Compound, Space group, Case, Theory, Remark, Result, lab value
Cu1 O4 Sn2 Zn1, #129, fixed CdSn2ZnO4 cell, PBE+D3(BJ), doubtful, density of states within about 0.4 eV of the Fermi level 0.227 states/eV per atom; spin polarisation near the Fermi level -8.79 %; largest spin moment on one atom 0.170 μB, -
MgCd, P3m1, -, PBE+SOC, "doubtful: the k-mesh, or the interpolation on it, may be too coarse", density of states within about 0.2 eV of the Fermi level 0.390 states/eV per atom, -
O3 V1 Y1, #74, uniaxially strained by +1% along [010], DFT-PBE, -, calculated band gap 0.00 eV, "unstrained O3 V1 Y1 (orthorhombic distorted perovskite, Pnma): band gap 1.6 eV (single crystal, spectroscopic ellipsometry)"
H4 In1 Th2, #140, -, MACE-MPA-0 (machine-learned potential), -, elastic constant C44 54.80 GPa; Poisson's ratio (Hill average) 0.265; longitudinal speed of sound in a polycrystal 4.236 km/s; transverse speed of sound in a polycrystal 2.394 km/s; elastic Debye temperature 327.5 K, -